Crystal & Symmetry & Method & Result & measured \\
\hline
As1 Ga2 P1 & Pmn2$_1$ & DFT-PBEsol & atomic volume 21.3 Å3/atom & - \\
Ba1 Hf3 O9 Sr2 & P$\bar{3}$m1 & DFT-PBEsol & calculated direct band gap 3.835 eV & - \\
cubic GeS & Fm$\bar{3}$m & DFT (r2SCAN) & atomic volume 19.6 Å3/atom & GeS (Pnma): volume 20.48 Å³/atom (diffraction) \\
Ba2 Co1 F9 Ga1 & P2$_1$ & DFT (r2SCAN) & net magnetization 0.23 Bohr magnetons per atom & - \\